ordered Ga0.5Al0.5As0.5Sb0.5 [R3m, #160] / DFT-PBEsol / V/N: 25.7 Å^3/atom
ordered Mg0.5Zn0.5O [R-3m, #166] / DFT-PBE / V/N: 9.9 Å^3/atom
B1 LiCl / DFT (LDA) / V/N: 15.4 Å^3/atom; vs observed: volume 17.00 Å³/atom (diffraction)
KCo2Nb3O10 [P4/mmm] / PBE+U / V/N: 14.7 Å^3/atom
Ni4GeSi3 [Pm], -0.8% uniaxial strain along [001] / DFT-PBE / V/N: 12.6 Å^3/atom
ordered Zn0.875Hg0.125Se0.75Te0.25 [Amm2, #38] / PBE+D3 (remark: doubtful: the cell isn't fully relaxed) / V/N: 25.1 Å^3/atom
ordered LiTa0.5Nb0.5O3 [R3, #146] / SevenNet-l3i5 (machine-learned potential) / V/N: 11.0 Å^3/atom
rock-salt CdTe [Fm-3m] / PET-MAD-S 1.6 (machine-learned potential) / V/N: 28.2 Å^3/atom; vs observed: CdTe (F-43m): volume 34.01 Å³/atom (diffraction)